DFT results

BiGaO3 [Pmc21] by DFT-r2SCAN -> Ga NQCC (absolute value) 13.5 MHz, highest ν_NQR(Ga) 6.82 MHz
monoclinic C5H7ClNO4PZn [P21/c, monoclinic] by r2SCAN+rVV10 -> valence-band density-of-states effective mass 11 mₑ, N_V (300 K) 9.2e+20 cm^-3, splitting of the top two valence bands 0.00 eV
tetragonal intermetallic Mg5IrAg [P4/mmm, tetragonal] by DFT-r2SCAN -> wavelength of the reflectance dip 460 nm, reflectance at the dip 56 %
orthorhombic intermetallic La2Co2In [Immm, orthorhombic] by DFT-r2SCAN -> number of electrons in occupied 5s states per In atom 1.2, centroid of the occupied In 5s PDOS (E_F = 0) -5.74 eV, number of electrons in occupied 5p states per In atom 2.3, centroid of the occupied In 5p PDOS (E_F = 0) -1.90 eV
monoclinic Ca1 O12 P4 Sn1 [C2/c, monoclinic] by r2SCAN+SOC -> band gap E_g including spin-orbit coupling (r2SCAN) 4.52 eV
rhombohedral Cs2 O12 Sc1 Te3 [R-3m, rhombohedral] by DFT-r2SCAN -> number of electrons in occupied 5p states per Te atom 1.2, centroid of the occupied Te 5p PDOS (E_F = 0) -5.53 eV, number of electrons in occupied 2p states per O atom 5.0, centroid of the occupied O 2p PDOS (E_F = 0) -2.19 eV
monoclinic intermetallic Ba2Ir2Sn [C2/c, monoclinic] by DFT-r2SCAN -> number of electrons in occupied 5p states per Sn atom 3.2, centroid of the occupied Sn 5p PDOS (E_F = 0) -2.71 eV
TaGa2 [Cmcm] by DFT-r2SCAN -> Fermi-level DOS including spin-orbit effects 0.32 per eV per atom
trigonal Co1 F1 Na2 Te2 [P-3m1, trigonal] by DFT-r2SCAN -> reflectance (λ = 450 nm) 28 %, reflectance (λ = 550 nm) 35 %, reflectance (λ = 633 nm) 41 %, reflectance (λ = 650 nm) 42 %
spinel CdAl2S4 by DFT-r2SCAN -> calculated smallest direct band-gap energy E_g,dir 3.02 eV [experiment: CdAl2S4 (I-4): optical gap = 3.94 eV (assuming a direct transition, at 85 K, from optical transmittance and reflectance, on a single crystal)]
cubic intermetallic Sr2AgBi [Fm-3m, cubic] by DFT-HSE06 -> calculated bandgap 0.06 eV
orthorhombic barium manganese titanium oxide BaMn2Ti2O7 [Imm2, orthorhombic] by r2SCAN+U -> maximum local spin magnetic moment μ_spin within a sphere 4.08 μ_B, average spin splitting within 1 eV below the valence band maximum 0.011 eV, avg. spin splitting (CBM to CBM + 1 eV) 0.012 eV, E(best non-AM order) − E(best AM order) 0.2 meV per magnetic atom